| Formula | Space group | System | Method | Remark | Result | measured |
|---|---|---|---|---|---|---|
| CdTeSe | #198 | element: Te | r²SCAN+rVV10, harmonic | - | lowest zone-centre optical mode frequency calculated with r2SCAN (negative if imaginary) 36 cm⁻¹; r2SCAN maximum zone-center phonon frequency without the nonanalytic correction 226 cm⁻¹; minimum r2SCAN phonon frequency at cell-doubling zone-boundary points (negative if imaginary) 33 cm⁻¹; frequency of the most unstable phonon mode from r2SCAN (negative, or 0 if all modes are stable) 0 cm⁻¹; highest phonon frequency calculated with r2SCAN 227 cm⁻¹; r2SCAN phonon frequency averaged over all modes 107 cm⁻¹ | - |
| ordered IrGa0.5Al0.5 | #225 | - | r²SCAN, harmonic | - | lowest zone-centre optical mode frequency calculated with r2SCAN (negative if imaginary) 149 cm⁻¹; r2SCAN maximum zone-center phonon frequency without the nonanalytic correction 309 cm⁻¹; minimum r2SCAN phonon frequency at cell-doubling zone-boundary points (negative if imaginary) 92 cm⁻¹; frequency of the most unstable phonon mode from r2SCAN (negative, or 0 if all modes are stable) 0 cm⁻¹; highest phonon frequency calculated with r2SCAN 367 cm⁻¹; r2SCAN phonon frequency averaged over all modes 187 cm⁻¹ | - |
| Ac2O3 | #12 | - | r²SCAN, harmonic | - | lowest zone-centre optical mode frequency calculated with r2SCAN (negative if imaginary) 13 cm⁻¹; r2SCAN maximum zone-center phonon frequency without the nonanalytic correction 522 cm⁻¹; minimum r2SCAN phonon frequency at cell-doubling zone-boundary points (negative if imaginary) 11 cm⁻¹; frequency of the most unstable phonon mode from r2SCAN (negative, or 0 if all modes are stable) 0 cm⁻¹; highest phonon frequency calculated with r2SCAN 537 cm⁻¹; r2SCAN phonon frequency averaged over all modes 232 cm⁻¹ | - |
| fergusonite TbNbO4 | - | - | r²SCAN, harmonic | - | lowest zone-centre optical mode frequency calculated with r2SCAN (negative if imaginary) 119 cm⁻¹; r2SCAN maximum zone-center phonon frequency without the nonanalytic correction 812 cm⁻¹; minimum r2SCAN phonon frequency at cell-doubling zone-boundary points (negative if imaginary) 66 cm⁻¹; frequency of the most unstable phonon mode from r2SCAN (negative, or 0 if all modes are stable) 0 cm⁻¹; highest phonon frequency calculated with r2SCAN 843 cm⁻¹; r2SCAN phonon frequency averaged over all modes 362 cm⁻¹ | - |
| MgAl2Te4 | #38 | - | r²SCAN+rVV10, harmonic | - | lowest zone-centre optical mode frequency calculated with r2SCAN (negative if imaginary) 38 cm⁻¹; r2SCAN maximum zone-center phonon frequency without the nonanalytic correction 392 cm⁻¹; minimum r2SCAN phonon frequency at cell-doubling zone-boundary points (negative if imaginary) 26 cm⁻¹; frequency of the most unstable phonon mode from r2SCAN (negative, or 0 if all modes are stable) 0 cm⁻¹; highest phonon frequency calculated with r2SCAN 399 cm⁻¹; r2SCAN phonon frequency averaged over all modes 167 cm⁻¹ | - |
| thortveitite-type Zn2P2O7 | - | - | r²SCAN, harmonic | - | lowest zone-centre optical mode frequency calculated with r2SCAN (negative if imaginary) 78 cm⁻¹; r2SCAN maximum zone-center phonon frequency without the nonanalytic correction 1121 cm⁻¹; minimum r2SCAN phonon frequency at cell-doubling zone-boundary points (negative if imaginary) -59 cm⁻¹; frequency of the most unstable phonon mode from r2SCAN (negative, or 0 if all modes are stable) -59 cm⁻¹; highest phonon frequency calculated with r2SCAN 1223 cm⁻¹ | - |
| NaCl-type ScO | - | at: X | r²SCAN, harmonic | - | lowest zone-centre optical mode frequency calculated with r2SCAN (negative if imaginary) 481 cm⁻¹; r2SCAN maximum zone-center phonon frequency without the nonanalytic correction 481 cm⁻¹; minimum r2SCAN phonon frequency at cell-doubling zone-boundary points (negative if imaginary) 123 cm⁻¹; frequency of the most unstable phonon mode from r2SCAN (negative, or 0 if all modes are stable) 0 cm⁻¹; highest phonon frequency calculated with r2SCAN 481 cm⁻¹; r2SCAN phonon frequency averaged over all modes 309 cm⁻¹ | - |
| ScVCrSn | #216 | - | harmonic phonons (r²SCAN, with PBEsol+U's Born charges) | - | lowest zone-centre optical mode frequency calculated with r2SCAN (negative if imaginary) 165 cm⁻¹; r2SCAN maximum zone-center phonon frequency without the nonanalytic correction 254 cm⁻¹; minimum r2SCAN phonon frequency at cell-doubling zone-boundary points (negative if imaginary) 89 cm⁻¹; frequency of the most unstable phonon mode from r2SCAN (negative, or 0 if all modes are stable) 0 cm⁻¹; highest phonon frequency calculated with r2SCAN 272 cm⁻¹; r2SCAN phonon frequency averaged over all modes 177 cm⁻¹ | - |
| CaBeGe | P-6m2 | - | r²SCAN, harmonic | - | lowest zone-centre optical mode frequency calculated with r2SCAN (negative if imaginary) 167 cm⁻¹; r2SCAN maximum zone-center phonon frequency without the nonanalytic correction 442 cm⁻¹; minimum r2SCAN phonon frequency at cell-doubling zone-boundary points (negative if imaginary) 93 cm⁻¹; frequency of the most unstable phonon mode from r2SCAN (negative, or 0 if all modes are stable) 0 cm⁻¹; highest phonon frequency calculated with r2SCAN 526 cm⁻¹; r2SCAN phonon frequency averaged over all modes 250 cm⁻¹ | - |
| Sr2AlSiO6 | Fm-3m | - | r²SCAN, harmonic | - | lowest zone-centre optical mode frequency calculated with r2SCAN (negative if imaginary) 182 cm⁻¹; r2SCAN maximum zone-center phonon frequency without the nonanalytic correction 784 cm⁻¹; minimum r2SCAN phonon frequency at cell-doubling zone-boundary points (negative if imaginary) 143 cm⁻¹; frequency of the most unstable phonon mode from r2SCAN (negative, or 0 if all modes are stable) 0 cm⁻¹; highest phonon frequency calculated with r2SCAN 784 cm⁻¹; r2SCAN phonon frequency averaged over all modes 377 cm⁻¹ | - |
| Na5Ca2SF2 | #164 | - | r²SCAN, harmonic | - | lowest zone-centre optical mode frequency calculated with r2SCAN (negative if imaginary) 26 cm⁻¹; r2SCAN maximum zone-center phonon frequency without the nonanalytic correction 338 cm⁻¹; minimum r2SCAN phonon frequency at cell-doubling zone-boundary points (negative if imaginary) 10 cm⁻¹; frequency of the most unstable phonon mode from r2SCAN (negative, or 0 if all modes are stable) 0 cm⁻¹; highest phonon frequency calculated with r2SCAN 338 cm⁻¹; r2SCAN phonon frequency averaged over all modes 152 cm⁻¹ | - |
| Ti5Be2B8 | Amm2 | element: Ti | r²SCAN, harmonic | - | lowest zone-centre optical mode frequency calculated with r2SCAN (negative if imaginary) 254 cm⁻¹; r2SCAN maximum zone-center phonon frequency without the nonanalytic correction 903 cm⁻¹; minimum r2SCAN phonon frequency at cell-doubling zone-boundary points (negative if imaginary) 153 cm⁻¹; frequency of the most unstable phonon mode from r2SCAN (negative, or 0 if all modes are stable) 0 cm⁻¹; highest phonon frequency calculated with r2SCAN 907 cm⁻¹; r2SCAN phonon frequency averaged over all modes 525 cm⁻¹ | - |
| Sm4MgGa6Al6 | #229 | - | r²SCAN, harmonic | - | lowest zone-centre optical mode frequency calculated with r2SCAN (negative if imaginary) 78 cm⁻¹; r2SCAN maximum zone-center phonon frequency without the nonanalytic correction 275 cm⁻¹; minimum r2SCAN phonon frequency at cell-doubling zone-boundary points (negative if imaginary) 55 cm⁻¹; frequency of the most unstable phonon mode from r2SCAN (negative, or 0 if all modes are stable) 0 cm⁻¹; highest phonon frequency calculated with r2SCAN 275 cm⁻¹; r2SCAN phonon frequency averaged over all modes 167 cm⁻¹ | - |
| Mn8FeGe7N16 | P-4 | - | r²SCAN, harmonic | - | lowest zone-centre optical mode frequency calculated with r2SCAN (negative if imaginary) 110 cm⁻¹; r2SCAN maximum zone-center phonon frequency without the nonanalytic correction 752 cm⁻¹; minimum r2SCAN phonon frequency at cell-doubling zone-boundary points (negative if imaginary) 64 cm⁻¹; highest phonon frequency calculated with r2SCAN 752 cm⁻¹; r2SCAN phonon frequency averaged over all modes 392 cm⁻¹; ω_upper/ω_lower of the lowest phonon gap (r2SCAN, 1 if none) 1.06 | - |
| ScAl2N3 | #36 | - | r²SCAN, harmonic | - | lowest zone-centre optical mode frequency calculated with r2SCAN (negative if imaginary) 217 cm⁻¹; r2SCAN maximum zone-center phonon frequency without the nonanalytic correction 736 cm⁻¹; minimum r2SCAN phonon frequency at cell-doubling zone-boundary points (negative if imaginary) 122 cm⁻¹; frequency of the most unstable phonon mode from r2SCAN (negative, or 0 if all modes are stable) 0 cm⁻¹; highest phonon frequency calculated with r2SCAN 867 cm⁻¹; r2SCAN phonon frequency averaged over all modes 477 cm⁻¹ | - |
| Mg6Be24Se25S5 | P-4m2 | element: Mg | r²SCAN+rVV10, harmonic | - | lowest zone-centre optical mode frequency calculated with r2SCAN (negative if imaginary) 14 cm⁻¹; r2SCAN maximum zone-center phonon frequency without the nonanalytic correction 601 cm⁻¹; minimum r2SCAN phonon frequency at cell-doubling zone-boundary points (negative if imaginary) 6 cm⁻¹; frequency of the most unstable phonon mode from r2SCAN (negative, or 0 if all modes are stable) 0 cm⁻¹; highest phonon frequency calculated with r2SCAN 606 cm⁻¹; r2SCAN phonon frequency averaged over all modes 308 cm⁻¹ | - |
| LiIn2GaF6 | #225 | element: Li | r²SCAN, harmonic | - | lowest zone-centre optical mode frequency calculated with r2SCAN (negative if imaginary) 32 cm⁻¹; r2SCAN maximum zone-center phonon frequency without the nonanalytic correction 494 cm⁻¹; minimum r2SCAN phonon frequency at cell-doubling zone-boundary points (negative if imaginary) 16 cm⁻¹; frequency of the most unstable phonon mode from r2SCAN (negative, or 0 if all modes are stable) 0 cm⁻¹; highest phonon frequency calculated with r2SCAN 494 cm⁻¹; r2SCAN phonon frequency averaged over all modes 199 cm⁻¹ | - |
| GePH | #160 | - | r²SCAN+rVV10, harmonic | relaxed again to a c axis 7% longer than its try's | lowest zone-centre optical mode frequency calculated with r2SCAN (negative if imaginary) 369 cm⁻¹; r2SCAN maximum zone-center phonon frequency without the nonanalytic correction 2070 cm⁻¹; minimum r2SCAN phonon frequency at cell-doubling zone-boundary points (negative if imaginary) 27 cm⁻¹; frequency of the most unstable phonon mode from r2SCAN (negative, or 0 if all modes are stable) 0 cm⁻¹; highest phonon frequency calculated with r2SCAN 2084 cm⁻¹; r2SCAN phonon frequency averaged over all modes 514 cm⁻¹ | - |
| RaPrCuS3 | Cmcm | - | r²SCAN+rVV10, harmonic | - | lowest zone-centre optical mode frequency calculated with r2SCAN (negative if imaginary) 52 cm⁻¹; r2SCAN maximum zone-center phonon frequency without the nonanalytic correction 330 cm⁻¹; minimum r2SCAN phonon frequency at cell-doubling zone-boundary points (negative if imaginary) -9 cm⁻¹; frequency of the most unstable phonon mode from r2SCAN (negative, or 0 if all modes are stable) -9 cm⁻¹; highest phonon frequency calculated with r2SCAN 331 cm⁻¹ | - |
| α-CdP2 | - | - | r²SCAN+rVV10, harmonic | - | lowest zone-centre optical mode frequency calculated with r2SCAN (negative if imaginary) 56 cm⁻¹; r2SCAN maximum zone-center phonon frequency without the nonanalytic correction 467 cm⁻¹; minimum r2SCAN phonon frequency at cell-doubling zone-boundary points (negative if imaginary) 39 cm⁻¹; frequency of the most unstable phonon mode from r2SCAN (negative, or 0 if all modes are stable) 0 cm⁻¹; highest phonon frequency calculated with r2SCAN 471 cm⁻¹; r2SCAN phonon frequency averaged over all modes 237 cm⁻¹ | CdP2 (P43212): highest zone-centre phonon = 465.7 cm⁻¹ (single crystal, infrared reflectance) |
| NF3 | #160 | - | r²SCAN+rVV10, harmonic | - | lowest zone-centre optical mode frequency calculated with r2SCAN (negative if imaginary) 43 cm⁻¹; r2SCAN maximum zone-center phonon frequency without the nonanalytic correction 1044 cm⁻¹; minimum r2SCAN phonon frequency at cell-doubling zone-boundary points (negative if imaginary) -29 cm⁻¹; frequency of the most unstable phonon mode from r2SCAN (negative, or 0 if all modes are stable) -29 cm⁻¹; highest phonon frequency calculated with r2SCAN 1060 cm⁻¹ | - |
| NaPd3Tl5 | P6/mmm | element: Na | r²SCAN, harmonic | - | lowest zone-centre optical mode frequency calculated with r2SCAN (negative if imaginary) 29 cm⁻¹; r2SCAN maximum zone-center phonon frequency without the nonanalytic correction 197 cm⁻¹; minimum r2SCAN phonon frequency at cell-doubling zone-boundary points (negative if imaginary) -5 cm⁻¹; highest phonon frequency calculated with r2SCAN 197 cm⁻¹ | - |
| CaRhIr | Cmcm | - | r²SCAN, harmonic | - | lowest zone-centre optical mode frequency calculated with r2SCAN (negative if imaginary) 65 cm⁻¹; r2SCAN maximum zone-center phonon frequency without the nonanalytic correction 248 cm⁻¹; minimum r2SCAN phonon frequency at cell-doubling zone-boundary points (negative if imaginary) 40 cm⁻¹; frequency of the most unstable phonon mode from r2SCAN (negative, or 0 if all modes are stable) 0 cm⁻¹; highest phonon frequency calculated with r2SCAN 253 cm⁻¹; r2SCAN phonon frequency averaged over all modes 154 cm⁻¹ | - |
| Cs2Nd2(SeO3)(TeO3)I4 | #6 | - | r²SCAN, harmonic | - | lowest zone-centre optical mode frequency calculated with r2SCAN (negative if imaginary) 21 cm⁻¹; r2SCAN maximum zone-center phonon frequency without the nonanalytic correction 872 cm⁻¹; minimum r2SCAN phonon frequency at cell-doubling zone-boundary points (negative if imaginary) 9 cm⁻¹; frequency of the most unstable phonon mode from r2SCAN (negative, or 0 if all modes are stable) 0 cm⁻¹; highest phonon frequency calculated with r2SCAN 882 cm⁻¹; r2SCAN phonon frequency averaged over all modes 219 cm⁻¹ | - |